Computed values

At the HSE level, orthorhombic AlBP2 (100) [Pmn21, #31] (8.6 Å film) shows a mean distance to the nearest neighbour of 2.041 Å, a distance between the film's outermost nuclei of 7.795 Å and a shortest distance between two atoms of 1.878 Å. According to r²SCAN, a (100) slab of monoclinic Sc2Mn2Ga2C (scandium manganese gallium carbide) [C2/m, #12] (8.7 Å film) has a density of states within about 0.2 eV of the Fermi level of 0.540 states/eV per atom, a spin polarisation near the Fermi level of 9.41 % and a largest spin moment on one atom of 3.655 μB. According to GFN1-xTB (tight binding), W on the Ti site (W_Ti) in hexagonal Ti3Se4 (titanium selenide) [P63/m, #176] (1 in 12) has a density of states within about 0.4 eV of the Fermi level of 2.525 states/eV per atom. At the GGA-PBEsol level, a neutral Ga-on-Al antisite (site 5 of 5) in Ga2Al5PAs6 [Cm] (28-atom cell) shows a computed widest gap near the Fermi level of 1.277 eV and a computed gap between filled and empty levels of 1.277 eV. According to mTASK, MgZrAl [P-62m] has a density of states within about 0.2 eV of the Fermi level of 0.437 states/eV per atom. At the r²SCAN level, a neutral missing Bi atom (V_Bi) in tetragonal Ba5BiAs2 (barium bismuth arsenide) [I4/mcm, #140] (32-atom cell) shows a mean outward shift of the defect site's first shell of neighbours of 0.084 Å and a largest shift of a host atom of 0.509 Å. At the EAM (force field) level, tetragonal W-Pd-Cu compound WPd5Cu4 [P4/mmm, #123] (remark: doubtful: it relaxed to a cell whose proportions differ from the given one's by over 8%) shows a shear modulus (Hill average) of 40.62 GPa, a Young's modulus (Hill average) of 111.9 GPa, an elastic constant C11 of 221.1 GPa, an elastic constant C12 of 95.91 GPa, an elastic constant C13 of 141.2 GPa and an elastic constant C33 of 177.7 GPa. According to TASK, the (110) surface of Ta2AuAl [P4mm] (4.0 Å film) has a density of states within about 0.2 eV of the Fermi level of 0.793 states/eV per atom. At the GGA-PBEsol level, trigonal Sn4Cd3HgS8 (tin cadmium mercury sulfide) [P-3m1, #164] (remark: doubtful: the cell and its end members may not have kept one structure) shows an energy of mixing from SnHgS2 and SnCdS2 in the P-3m1 structure of 185.7 meV/atom. According to r²SCAN, MnPd6Ni [P4/mmm] (remark: doubtful: the run may have ended in a false, metastable or unconverged electronic or spin state) has a density of states within about 0.4 eV of the Fermi level of 0.931 states/eV per atom and a spin polarisation near the Fermi level of -46.16 %. According to MACE-MPA-0+D3(BJ) (machine-learned potential), an isolated sheet of monoclinic InGeS3 [C2/m, #12] (1 layer) has a formation energy of -0.4 eV/atom. At the HISS level, tetragonal Hf-Ru-Ir compound Hf4Ru3Ir (100) [I4/mmm, #139] (4.6 Å film) shows a density of states within about 0.2 eV of the Fermi level of 0.453 states/eV per atom. At the HSE level, tetragonal Pt-Pd compound Pt5Pd3 (110) [P4/mmm, #123] (7.8 Å film) shows a computed band gap of 0.0 eV. According to vdW-DF-C09, tetragonal Sc-Mo-Ga compound Sc2MoGa5 (100) [I4mm, #107] (15.3 Å film) has a work function of 4.3 eV. At the r²SCAN level, a neutral interstitial C atom (C_i) in rhombohedral Ca-Pt-Al compound Ca2PtAl3 [R-3m, #166] (24-atom cell, from the pure elements) shows a formation energy of 2.2 eV. At the OFR2 level, orthorhombic La2PdCu3As4 (lanthanum palladium copper arsenide) [C222, #21] shows a density of states within about 0.4 eV of the Fermi level of 0.320 states/eV per atom. According to PET-OMAD-S (machine-learned potential), a neutral B interstitial in LaAl4 [I4/mmm] (25-atom cell, La-rich) has a formation energy of 1.7 eV. According to r²SCAN+SOC, the neutral Cu self-interstitial (Cu_i) in tetragonal CuHg2GaTe4 (copper mercury gallium telluride) [I-4, #82] (32-atom cell, from the pure elements) (remark: doubtful: it includes the strain energy of another functional's geometry) has a formation energy of 1.2 eV. According to r²SCAN+rVV10, rhombohedral Hf-W-Fe compound HfW2Fe9 [R-3m, #166] has a density of states within about 0.4 eV of the Fermi level of 0.670 states/eV per atom, a spin polarisation near the Fermi level of 6.96 % and a largest spin moment on one atom of 2.558 μB. At the r²SCAN level, a neutral missing Zr atom (V_Zr) in tetragonal Sc-Zr-Sn compound Sc3ZrSn2 [P-4m2, #115] (24-atom cell, from the pure elements) shows a formation energy of 1.5 eV. According to r²SCAN, the (110) surface of LaYRhCu [F-43m] (4.9 Å film) (remark: doubtful) has a density of states within about 0.2 eV of the Fermi level of 0.827 states/eV per atom. According to MS-PBEl, antifluorite dimagnesium silicide has a volume of 22 Å³/atom. As measured, it has a volume of 21.22 Å³/atom (diffraction). At the r²SCAN+D3(BJ) level, a sheet of Ti2PSe2 [R-3m] (3 layers) shows a work function of 5.4 eV. According to r²SCAN+D3(BJ)+SOC, S on the Br site (S_Br) (next to 3 Na and 3 Sn) in a sheet of sodium tin tribromide (1 in 12) (remark: doubtful) has a work function of 6.0 eV. According to LDA, Hf2As [P4/nmm] (remark: doubtful) has a density of states within about 0.4 eV of the Fermi level of 0.531 states/eV per atom. According to TM, Te substituting for Sb (site 4 of 4) in In3AlSb4 [R3m] (1 in 16) has a computed gap between filled and empty levels of 0.000 eV. At the LDA level, monoclinic Mg2NiBr6 (magnesium nickel bromide) [C2/m, #12] shows a largest spin moment on one atom of 1.331 μB. At the r²SCAN+D3(BJ) level, N on the O site (N_O) (next to 1 Mg and 3 Sn) in monoclinic Mg3Sn2ZnO6 (magnesium tin zinc oxide) [Pm, #6] (1 in 24) shows a net spin moment of the cell of 1 μB and a largest spin moment on one atom of 0.321 μB. At the HSE level, a (001)-oriented slab of nickel monosilicide (about 8 Å thick, with Co for the outermost Ni) shows a density of states within about 0.2 eV of the Fermi level of 0.235 states/eV per atom. At the HSEsol level, Sr2NiRu3Ge4 [C222] shows a computed band gap of 0.0 eV. At the HSE level, orthorhombic ordered WGe0.5Si1.5 (010) [Immm, #71] (11.9 Å film) (remark: doubtful: it includes the strain energy of another functional's geometry) shows a surface energy of 2.5 J/m2. At the GGA-PBEsol level, orthorhombic Ag-Cu-Ni-Sn compound AgCuNiSn [Ama2, #40] shows a density of states within about 0.4 eV of the Fermi level of 0.428 states/eV per atom.